Calculated properties

Q: What does RPA give for rock-salt TiC (Fm-3m) (on the r2SCAN structure) (remark: from hcp Ti)?
A: The formation energy is -0.9 eV/atom.
As measured, it has a formation enthalpy of -43.9 kcal/mol (cubic face-centered).

Task: estimate the PET-OMATPES (a learned potential that was trained on r²SCAN), at its own relaxed structure and not DFT's result for Pd<sub>3</sub>Si (Pnma).
Answer: formation energy -0.6 eV/atom
Experiment gives it a formation enthalpy of -253 kJ/mol (298 K).

Task: estimate the DFT-PBE result for WAl<sub>4</sub> (Cm).
Answer: formation energy -0.1 eV/atom

Q: What does DFT-PBE give for alpha-TeO<sub>2</sub>?
A: The formation energy is -1.0 eV/atom.
As measured, it has a formation enthalpy of -77.3 kcal/mol (298 K).

Task: estimate the rVV10 result for Sm<sub>4</sub>GaSbS<sub>9</sub> (Aea2).
Answer: formation energy -1.6 eV/atom

Task: estimate the LAK result for KBaB<sub>5</sub>O<sub>9</sub> (P2<sub>1</sub>/c).
Answer: formation energy -2.7 eV/atom

Q: What does DFT-HSE06 give for rutile GeO2 (P42/mnm)?
A: The formation energy is -1.7 eV/atom.
As measured, GeO2 (P42/mnm) has a formation enthalpy of -580.1 kJ/mol, or -2.004 eV/atom (298.15 K).

Q: What does revPBE+D3 give for BiSbTeSe<sub>2</sub> (R3m)?
A: The formation energy is -0.3 eV/atom.

Q: What does r²SCAN0 give for CaGa<sub>2</sub>O<sub>4</sub> (Pna2<sub>1</sub>)?
A: The formation energy is -2.5 eV/atom.

Task: estimate the r²SCAN+D3 result for cubic RbCaF<sub>3</sub>.
Answer: formation energy -3.8 eV/atom

Task: estimate the PBE+D3 result for FeB-type MnB (Pnma).
Answer: formation energy -0.6 eV/atom
In experiments on it, the formation enthalpy is -75.3 kJ/mol (orthorhombic, 298.15 K).

Task: estimate the vdW-DF2 result for CsInTe<sub>2</sub> (C2/c).
Answer: formation energy -0.8 eV/atom

Q: What does vdW-DF2 give for Ta<sub>4</sub>AlC<sub>3</sub> MAX phase?
A: The formation energy is -0.4 eV/atom.

Task: estimate the HSE06, corrected for spin-orbit coupling result for CsHoZnTe<sub>3</sub> (Cmcm).
Answer: formation energy -1.3 eV/atom

Q: What does optB88-vdW give for GdAgGe (P-62m)?
A: The formation energy is -0.7 eV/atom.

Q: What does DFT-PBEsol give for spodumene (LiAlSi<sub>2</sub>O<sub>6</sub>)?
A: The formation energy is -2.9 eV/atom.
In experiments on it, the formation enthalpy is -3053.5 kJ/mol (α-spodumene, 298.15 K).

Task: estimate the r²SCAN+rVV10 result for full-Heusler Co<sub>2</sub>TiGa.
Answer: formation energy -0.5 eV/atom
As measured, it has a formation enthalpy of -216.8 kJ/mol (powder, 298 K, high-temperature direct synthesis calorimetry).

Q: What does PBE0 give for Nd<sub>4</sub>InSbS<sub>9</sub> (P4<sub>3</sub>2<sub>1</sub>2)?
A: The formation energy is -1.7 eV/atom.

Task: estimate the r²SCANh result for filled skutterudite LaRu<sub>4</sub>Sb<sub>12</sub>.
Answer: formation energy -0.5 eV/atom

Task: estimate the PBE+D3 result for cubic CrN.
Answer: formation energy -0.6 eV/atom
Experimentally, it has a formation enthalpy of -123 kJ/mol (298 K).

Task: estimate the HSE06, corrected for spin-orbit coupling result for SnGeS<sub>3</sub> (P2<sub>1</sub>/c).
Answer: formation energy -0.4 eV/atom

Task: estimate the revPBE result for KBO2 (R-3c).
Answer: formation energy -2.2 eV/atom
In experiments on it, the formation enthalpy is -981.6 kJ/mol (298.15 K).

Task: estimate the rev-vdW-DF2 result for sphalerite-type CuF.
Answer: formation energy -0.8 eV/atom

Task: estimate the r²SCAN+D3 result for rock-salt SrTe.
Answer: formation energy -2.1 eV/atom

Q: What does OFR2 give for fluorite-type LuH<sub>2</sub> (Fm-3m)?
A: The formation energy is -0.7 eV/atom.
In experiments on it, the formation enthalpy is -49.5 kcal/mol (from dissociation pressures).

Task: estimate the optB86b-vdW result for PrH<sub>2</sub> (Fm-3m).
Answer: formation energy -0.7 eV/atom
Experimentally, it has a formation enthalpy of -0.7184 eV/atom.

Task: estimate the r²SCAN+D3 result for YGa2 (P6/mmm).
Answer: formation energy -0.8 eV/atom
In experiments on it, the formation enthalpy is -204.3 kJ/mol (powder, high-temperature direct synthesis calorimetry).

Task: estimate the optB86b-vdW result for CsCl-type TmAu (Pm-3m).
Answer: formation energy -0.9 eV/atom

Task: estimate the optB88-vdW result for L21 Ru<sub>2</sub>HfSn.
Answer: formation energy -0.6 eV/atom

Q: What does rVV10 give for H<sub>4</sub>B<sub>2</sub>O<sub>4</sub> (P2<sub>1</sub>/c)?
A: The formation energy is -1.4 eV/atom.
In experiments on H4B2O4 (phase not stated), the formation enthalpy is -335.6 kcal/mol (single crystal, 298 K, reaction calorimetry).

Q: What does HSE06+D3 give for La<sub>4</sub>FeSb<sub>2</sub>Se<sub>10</sub> (Pbcm) (remark: D3 may have made this false)?
A: The formation energy is -1.6 eV/atom.

Task: estimate the r²SCAN+rVV10 result for KNb3O8 (Cmcm).
Answer: formation energy -2.9 eV/atom